DFT results

Crystal  Symmetry  System  Method  Remark  Result  experimental value
Nb<sub>5</sub>Si<sub>3</sub>  P6<sub>3</sub>/mcm, hexagonal  substitutional manganese on the silicon site (Mn<sub>Si</sub>), 1 out of 12  DFT-r2SCAN  -  density of states N(E) averaged over approximately E<sub>F</sub> ± 0.4 eV 0.668 states/eV per atom  -
PtNi<sub>3</sub>Al<sub>6</sub>  P3m1, trigonal  (11-20) facet, t<sub>film</sub> = 4.1 Å  DFT-PBEsol  -  surface energy per unit area 1.8 J m-2  -
LaCoBC  P4/nmm, tetragonal  -  DFT-r2SCAN  -  unit cell dimension a 3.769 Å; c 7.804 Å  -
V5Sb4  I4/m  -  DFT-PBEsol  -  density of states N(E) averaged over approximately E<sub>F</sub> ± 0.2 eV 0.655 states/eV per atom  -
chalcopyrite GaAlAs<sub>2</sub>  I-42d, tetragonal  (110) facet, t<sub>film</sub> = 6.0 Å  DFT-r2SCAN  -  EA 4.8 eV  -
HgSe  Pnma, orthorhombic  -  HSE06+D3(BJ)  -  harmonic average of the effective mass of holes over crystal directions 0.588 mₑ  HgSe (zinc blende, F-43m): hole mass 0.78 m_e
YSc<sub>6</sub>GaN<sub>8</sub>  Pmm2, orthorhombic  substitutional arsenic on the nitrogen site (As<sub>N</sub>) (site 4 of 8), 1 out of 16  PET-MAD-S 1.6 (machine-learned potential)  -  substitutional energy 4.4 eV  -
orpiment (As<sub>2</sub>S<sub>3</sub>)  -  substitutional bromine on the sulfur site (Br<sub>S</sub>) (site 1 of 3), 1 out of 24  rVV10  -  calculated largest spacing between adjacent energy levels near the Fermi level 1.079 eV; calculated electronic gap between occupied and empty levels 0.000 eV  undoped As2S3 (monoclinic alpha (orpiment), P21/c): band gap 2.7 eV (optical absorption)
HfTiTe<sub>4</sub>  Imma, orthorhombic  substitutional indium on the hafnium site (In<sub>Hf</sub>), 1 out of 4  DFT-PBEsol  -  substitutional energy 2.2 eV  -
Ca<sub>3</sub>Pd<sub>2</sub>Au<sub>7</sub>  C2/m, monoclinic  substitutional zirconium on the calcium site (Zr<sub>Ca</sub>) (20-fold site), 1 out of 9  vdW-DF-C09  doubtful: it includes the strain energy of another functional's geometry  substitutional energy 1.9 eV  -
LiCd<sub>2</sub>GaS<sub>4</sub>  I-42m, tetragonal  neutral vacant lithium site (Va<sub>Li</sub>), periodic cell with 32 atoms  DFT-PBEsol  doubtful: the moment doesn't fit the electron count, so bands are partly filled on this k-mesh  total spin magnetic moment of the cell 0.849 μ_B; largest on-site spin moment 0.093 μ_B  -
Zr<sub>4</sub>CoPd  P4/mcc, tetragonal  neutral vacant palladium site (Va<sub>Pd</sub>), 24-atom cell, chemical potentials of the pure elements  DFT-PBEsol  -  defect formation enthalpy ΔH<sub>f</sub> 2.5 eV  -
TlSe-type InGaTe<sub>2</sub>  I4/mcm, tetragonal  (100) facet, t<sub>film</sub> = 12.4 Å  DFT-r2SCAN  -  surface energy per unit area 0.2 J m-2  -
Ba<sub>2</sub>PdZn<sub>3</sub>Ga<sub>4</sub>  P-4m2, tetragonal  neutral vacant gallium site (Va<sub>Ga</sub>) (site 1 of 3), periodic cell with 30 atoms  DFT-HSE06  -  density of states N(E) averaged over approximately E<sub>F</sub> ± 0.4 eV 0.395 states/eV per atom  -
GeC  P-6m2, hexagonal  (11-20) facet, t<sub>film</sub> = 6.4 Å  r²SCAN+D3(BJ)  -  vacuum work function 4.8 eV  -
MnRhTe  F-43m, cubic  (110) facet, t<sub>film</sub> = 8.6 Å  PBEsol+DMFT  -  largest local d moment surviving at long times in the paramagnet 3.976 μ_B; maximum equal-time d-shell moment 4.059 μ_B  -
Sc<sub>2</sub>I<sub>3</sub>  C2/m, monoclinic  substitutional titanium on the scandium site (Ti<sub>Sc</sub>) (4-fold site), 25% Ti doping  r²SCAN+D3(BJ)  -  unit cell dimension a 18.29 Å; unit cell dimension b 3.809 Å; c 10.26 Å; mean distance between the dopant and its 4 nearest neighbours 2.802 Å; volumetric strain based on volume per atom -3.313 %  -
Sc4SiPS2  -  (100) film, about 10 Å thick, with In for the outermost Sc  DFT-PBEsol  -  mean NN distance 2.599 Å; thickness t measured between outermost atomic centres 9.463 Å; minimum distance d<sub>min</sub> from a substitution site to any atom in the rest of the slab 2.554 Å  -
YVOSe<sub>2</sub>  C2/m, monoclinic  -  PBEsol+DMFT  -  largest local d moment surviving at long times in the paramagnet 2.202 μ_B; maximum equal-time d-shell moment 2.503 μ_B  -
AlP<sub>3</sub>  R-3m, rhombohedral  -  PET-OMAD-S (machine-learned potential)  -  elastic stiffness c44 29.01 GPa; Hill-averaged Poisson ratio 0.289; v<sub>L</sub> (polycrystal) 6.290 km/s; polycrystalline transverse sound velocity 3.428 km/s; θ<sub>D</sub> from the mean sound velocity 448.2 K  -
AlB<sub>2</sub>N<sub>2</sub>P  I-4m2, tetragonal  -  DFT-r2SCAN  -  V/N 9 A^3/atom  -
CaGa<sub>2</sub>As<sub>2</sub>O<sub>7</sub>  R32, rhombohedral  substitutional fluorine on the oxygen site (F<sub>O</sub>) (2-fold site), 1 out of 21  DFT-HSE06  -  substitutional energy 1.4 eV  -
MgCu2O3  Pmmn  -  optB88-vdW  -  density of states N(E) averaged over approximately E<sub>F</sub> ± 0.4 eV 0.381 states/eV per atom  -
BaPtZn<sub>3</sub>  Cmc2<sub>1</sub>, orthorhombic  -  DFT-r2SCAN  -  calculated electronic band gap 0.0 eV  -